DFT results

HSE06@PBE run on GaAlAs2 (Pmn21), (100) surface, 10.1 Å film finished: computed VBM–CBM gap = 1.44 eV
WC run on Mo4S6TeSe, sheet (remark: doubtful) finished: EA = 4.36 eV
DFT (PBEsol) run on hexagonal Zr3Al (P6_3/mmc), (0001) surface plane, 7.5 Å film finished: surface energy = 1.89 J/m^2
HSE06@PBE run on CaCl2, (001) film, about 10 Å thick, with Mg for the outermost Ca finished: EA = 2.13 eV
DFT (PBEsol) run on orthorhombic Co2PtAl (Pmmm), (110) surface plane, 8.5 Å film finished: work function = 4.97 eV
DFT-LDA run on Sn3PtSe8 (C2/m), sheet, 2 layers finished: computed minimum direct band gap = 0.826 eV
DFT-LDA run on fluorite-type Al2Cu, (111) surface plane, 9.9 Å film finished: average DOS within approximately ±0.2 eV of the Fermi level = 0.503 states/eV per atom
DFT (PBE) run on trigonal HfZrCN (P3m1), W on the Zr site (W_Zr), 11.1% W finished: average DOS within approximately ±0.4 eV of the Fermi level = 0.308 states/eV per atom
PBEsol+D3(BJ) run on monoclinic H4MgCdO4 (C2/m) finished: computed VBM–CBM gap = 2.35 eV
DFT (PBEsol) run on monoclinic Hf3Zr2TiN6 (P2/m) finished: mean separation ⟨d⟩ between titanium and its 6 closest neighbors = 2.220 Å, mean separation ⟨d⟩ between zirconium and its 6 closest neighbors = 2.256 Å
DFT (PBEsol) run on WC-type WN, (11-20) surface plane, 7.1 Å film finished: work function = 4.56 eV; vs measured: WN (phase not stated): work function = 5 eV (capacitor top electrode material)
PW91 run on monoclinic Cd4ZnSe5 (Cm) finished: V/N = 28.8 Å3/atom
HSEsol run on WSSe (P-3m1), sheet, 2 layers finished: computed VBM–CBM gap = 1.89 eV; vs measured: WSSe (P3m1): optical gap = 1.9 eV (film, 1 layer, 0 K, photoluminescence)
r2SCAN meta-GGA run on rhombohedral CsCdF3 (R-3m), Au on the Cd site (Au_Cd), under +3% of biaxial strain in the (111) plane (on the ordered crystal's own axes), 25% Au finished: net magnetic moment of the simulation cell (spin only) = 1 μB, maximum local spin moment = 0.641 μB
SevenNet-l3i5 (machine-learned potential) run on hexagonal FeCo (P-6m2), (11-20) surface plane, 4.8 Å film finished: surface energy = 3.30 J/m^2
PW91 run on tetragonal WSi2 (I4/mmm), Ta on the W site (Ta_W), under -0.5% of biaxial strain in the (001) plane, 1 in 9 finished: average DOS within approximately ±0.4 eV of the Fermi level = 0.173 states/eV per atom
DFT (PBEsol) run on hexagonal LaPd2Zn (P6_3/mmc) finished: average DOS within approximately ±0.2 eV of the Fermi level = 0.430 states/eV per atom, G_H = 32.21 GPa, VRH Young's modulus = 86.91 GPa, elastic stiffness c11 = 152.0 GPa, elastic stiffness c12 = 88.71 GPa, elastic stiffness c13 = 67.06 GPa
DFT (PBEsol) run on tetragonal Te (P4/mmm), substitutional Se dopant (Se_Te) (site 1 of 2), 12.5% Se finished: a-axis length = 3.102 Å, lattice parameter c = 3.115 Å, average of the 6 shortest interatomic distances from the doping site = 3.057 Å, change in average atomic volume = -4.097 %
r2SCAN+D3(BJ) run on tetragonal Sc2CN (P4/mmm) finished: transverse sound velocity v_t of the polycrystalline aggregate = 5.447 km/s, Debye temperature (elastic) = 786.9 K
DFT (PBE) run on rhombohedral Sn3Si (R3m) finished: average DOS within approximately ±0.2 eV of the Fermi level = 0.077 states/eV per atom
DFT (PBEsol) run on HfTiRuCu (P4mm), (110) surface, 6.6 Å film finished: average DOS within approximately ±0.2 eV of the Fermi level = 0.886 states/eV per atom
DFT (PBEsol) run on rhombohedral TiHfCN (R-3m), (11-20) surface plane, 7.8 Å film finished: work function = 3.37 eV
DFT (PBE) run on monoclinic Ti5Ni3Si8 (Pm) finished: V/N = 13.9 Å3/atom
DFT (PBEsol) run on KScO2 (R-3m), (11-20) surface, 6.4 Å film finished: surface energy = 0.98 J/m^2